Simulation summary

α-Ta2C (P-3m1), +1.6% biaxial strain in the (11-20) plane, other dimensions held
functional: PBEsol
remark: without LO-TO splitting
top optical phonon: 653 cm-1

Ta2Ru (P4/mmm)
functional: PBEsol
density of states within about 0.2 eV of the Fermi level: 0.826 states/eV per atom
Drude plasma energy (mean over directions): 4.040 eV
Drude plasma energy (in the basal plane): 4.419 eV
Drude plasma energy (along c): 3.150 eV
resistivity times mean free path, ρλ (mean over directions): 12.15 10⁻¹⁶ Ω m²
resistivity times mean free path, ρλ (in the basal plane): 10.09 10⁻¹⁶ Ω m²

Hf2ZrS4Te2 (P3m1), at 2 GPa
functional: HSE03
density of states within about 0.2 eV of the Fermi level: 0.178 states/eV per atom

TiNbMoAl (P4mm), [001]–[110] shear strain: +3.6%
functional: TM
density of states within about 0.2 eV of the Fermi level: 0.502 states/eV per atom
mean Fermi velocity: 2.864 10⁵ m/s
energy relative to the unstrained cell: 5.606 meV/atom
shear stress: 3.014 GPa

Pt2NiAl3 (R3m), (11-20)-plane biaxial strain: -0.5%
functional: PBEsol+DMFT
computed band gap: 0.00 eV

B2 CoFe (Pm-3m), (110)-plane biaxial strain: -2.4%
functional: PBEsol
net moment: 2.22 μB/atom
experiment: unstrained CoFe (ordered CsCl type, Pm-3m): saturation moment per atom = 2.5 μB (298 K, atomically ordered, approximate value)

CsRbLi3I5 (Cm)
functional: evGW0@r²SCAN
computed band gap: 6.17 eV

TiAgGa (P4/nmm)
functional: HSE06
computed band gap: 0.00 eV

K2AuCl4 (P4/mmm)
functional: optB88-vdW
bulk modulus: 17 GPa

MgPd2Cd3 (P6/mmm), lattice fixed to that of MgPd2Zn3
functional: PBEsol
remark: without LO-TO splitting
top optical phonon: 378 cm-1

Sn2PbZnSeTe3 (Amm2)
functional: r2SCAN
energy of formation: -0.37 eV/atom

Al3B3As4Sb2 (P3m1), (0001)-plane biaxial strain: +1.5%, cell clamped out of plane
functional: r2SCAN
energy relative to the unstrained cell: 5.294 meV/atom
mean in-plane stress, positive in tension: 2.736 GPa

YCo4Ga (F-43m)
functional: r2SCAN
density of states within about 0.2 eV of the Fermi level: 1.096 states/eV per atom
spin polarisation near the Fermi level: -49.51 %
largest spin moment on one atom: 1.825 μB
experiment: YCo4Ga (alloy, P6/mmm): ordered moment = 0.9 μB (for Co, 293 K, neutron powder diffraction)

Mg2SbAs3 (C2)
functional: optB86b-vdW
mean electron mass: 0.24 m_e

BeZnSe2 (P-4m2), +2% [001] uniaxial strain
functional: HSE06+BSE
refractive index at 589 nm with excitons: 2.741

MgScNO (P4/mmm)
functional: r2SCAN
remark: doubtful: two programs disagree under PBEsol
mean electronic relative permittivity: 6.193
long-wavelength refractive index (mean over directions): 2.489

Pb2Ge3Si3 (Pm)
functional: AM05
energy of formation: 0.26 eV/atom

Y2PtCuAl4 (Amm2)
functional: r²SCAN+SOC
volume: 18.5 Å³/atom

TlBiF6 (R-3m)
functional: LDA
volume: 15.4 Å³/atom

Cd4Pb2SSe5 (P3m1)
functional: PBEsol
hole mass (harmonic mean over directions): 1.008 m_e

ReAlSi (P4/nmm)
functional: PBEsol
computed smallest direct gap: 1.146 eV

MgCd3SeTe3 (Pm), lattice fixed to that of MgCd3STe3
functional: HSEsol
computed band gap: 1.45 eV

TiTa2Si2C5 (P3m1)
functional: PBEsol
lowest optical phonon at the zone centre (negative if imaginary): 46.15 cm⁻¹

Sr2HfS4 (Pbam)
functional: MGGAC
computed band gap: 2.17 eV